Calculated properties

Formula & Space group & Case & Theory & Remark & Result & experiment \\
\hline
ordered Cd0.2Hg0.8Se0.2S0.8 & P1, #1 & - & HSE & - & theoretical band gap 0.59 eV & - \\
F6Mn2Sn & P-31m, #162 & - & GGA-PBEsol & - & CBM effective mass 0.62 m0 & - \\
Li4N2Zn & R-3m, #166 & (11-20) facet, 9.0 Å thick film & HSE & - & theoretical min. direct gap 2.283 eV & - \\
rock-salt AgF & Fm-3m & (001) surface, 9.8 Å film & GGA-PBEsol & - & EA 6.18 eV & - \\
Al4Co3Mn & P4/mmm, #123 & - & GGA-PBEsol & - & minimum optical phonon frequency ω_min at the Γ point (imaginary modes negative) 132.9 cm⁻¹ & - \\
ordered Ba1.5Sr0.5CuO3 & C2, #5 & - & MACE-MPA-0 (machine-learned potential) & - & K0 86 GPa & - \\
InNi4Y & F-43m, #216 & neutral N interstitial defect (N_i), periodic cell with 24 atoms & GGA-PBEsol & - & density of states within about 0.4 eV of the Fermi energy 0.773 states/eV per atom & - \\
IrKS2 & R-3m, #166 & (11-20) facet, 9.3 Å thick film & HSEsol & - & valence band maximum below the vacuum level 4.07 eV & - \\
CrFeCo2 & I-4m2 & - & MACE-MPA-0 (machine-learned potential) & - & minimum optical phonon frequency ω_min at the Γ point (imaginary modes negative) 122.4 cm⁻¹ & - \\
Ba2CaBiO6 & R-3 & (11-20) surface, 12.3 Å film & GGA-PBEsol & - & density of states within about 0.2 eV of the Fermi energy 1.002 states/eV per atom & - \\
CrN4NbTi2 & R3m, #160 & neutral vacant N site (Va_N) (next to 6 Ti), 32-atom supercell, referenced to the pure elements & SevenNet-l3i5 (machine-learned potential) & - & formation enthalpy 2.39 eV & - \\
TiRh3 & Pm-3m & Pd substituting for Rh, 1 in 24 & mBEEF & - & density of states within about 0.4 eV of the Fermi energy 0.766 states/eV per atom & - \\
YbAuSb & - & (10-10) film, about 8 Å thick, with Pd for the outermost Au & GGA-PBEsol & - & mean nearest-neighbour (NN) spacing 2.754 Å; vertical height h between the lowest and highest atoms 6.803 Å; nearest-neighbour distance from a substitution site to the rest of the slab 2.569 Å & - \\
Ag2Cu5 & I4/mmm, #139 & (100) facet, 4.1 Å thick film & EAM (force field) & - & γ_surf 1.30 J m⁻² & - \\
AsS5Zr4 & C2/m, #12 & - & GGA-PBEsol & - & formation energy per atom -1.54 eV/atom & - \\
C11b AlCr2 & I4/mmm, #139 & - & GGA-PBEsol & - & density of states within about 0.4 eV of the Fermi energy 0.771 states/eV per atom & - \\
CeKSe4 & P4/nbm, #125 & - & HSE & - & total magnetic moment per atom 0.17 Bohr magnetons per atom & - \\
Ni2Rh3 & I4/mmm, #139 & Pd incorporated on the Rh sublattice (Pd_Rh) (next to 4 Ni and 8 Rh), 1 out of 15 & HSE & - & density of states within about 0.4 eV of the Fermi energy 0.927 states/eV per atom & - \\
AlAs2Ga2Sb & Pm, #6 & neutral Sb-on-As antisite (Sb_As) (site 3 of 4), 24-atom supercell, referenced to the pure elements & optPBE-vdW & - & formation enthalpy 0.50 eV & - \\
rhombohedral LaFeO3 & R-3c & - & GGA-PBEsol & doubtful & formation energy per atom -2.51 eV/atom & LaFeO3 (Pnma): formation enthalpy -1374 kJ/mol (298 K) \\
IrMgNa2O4 & P2/m, #10 & - & SevenNet-l3i5 (machine-learned potential) & - & K0 102 GPa & - \\
Al2Ru & Fddd, #70 & Be incorporated on the Al sublattice (Be_Al), 1 out of 32 & GGA-PBEsol & - & substitutional energy 0.95 eV & - \\
Cs2OsCl6 & Fm-3m & neutral Cl vacancy, 36-atom cell, from the pure elements & r²SCAN & doubtful: the cells may differ in a second way, such as a distortion that only some of them made, so their differences needn't come from the stated change & formation enthalpy 2.27 eV & - \\
Br2ClGeIRb2 & Immm, #71 & - & r²SCAN & - & formation energy per atom -1.46 eV/atom & - \\
GeSc2Te4 & I-4m2, #119 & (100) facet, 11.6 Å thick film & HSE & - & theoretical min. direct gap 1.219 eV & - \\
ordered LaAs0.5Sb0.5 & P63/mmc, #194 & (11-20) facet, 6.6 Å thick film & WC & - & valence band maximum below the vacuum level 3.18 eV & - \\
BaPdCuSb2 & P4/nmm & (100) surface, 9.3 Å film & r²SCAN & - & density of states within about 0.2 eV of the Fermi energy 0.403 states/eV per atom & - \\
Al4As2B3Ga3P8 & Cm, #8 & - & r²SCAN & - & harmonic mean of the directional hole effective masses 0.334 m0; Al2Ga3P4As–Al2B3P4As mixing energy (R3m endmembers as reference) 48.10 meV per atom & - \\
O6Ru2Sr & P-31m, #162 & Os incorporated on the Ru sublattice (Os_Ru), 1 out of 6 & r²SCAN & - & cell parameter a 5.228 Å; unit-cell parameter c 5.245 Å; mean dopant–neighbour distance over the 6 closest atoms 1.936 Å; relative variation of the volume per atom 1.371 % & - \\
S4Se2Ti3 & P3m1, #156 & neutral vacant S site (Va_S) (site 1 of 4), periodic cell with 36 atoms & rVV10 & - & density of states within about 0.4 eV of the Fermi energy 0.501 states/eV per atom & - \\
CuMnS4Zr & Imma, #74 & neutral Mn-on-Zr antisite (Mn_Zr), periodic cell with 28 atoms & HSE & - & density of states within about 0.4 eV of the Fermi energy 0.232 states/eV per atom; spin polarisation near the Fermi level 98.58 %; total magnetic moment per cell 19 Bohr magnetons; max. atomic spin moment ms 4.154 Bohr magnetons & - \\
LiCa2NTe & P4/mmm & Co substituting for Li, 1 in 6 & HSE & - & theoretical largest energy gap near the Fermi level 0.431 eV; theoretical energy separation between the highest filled and lowest empty states 0.431 eV; total magnetic moment per cell 2 Bohr magnetons; max. atomic spin moment ms 1.912 Bohr magnetons & - \\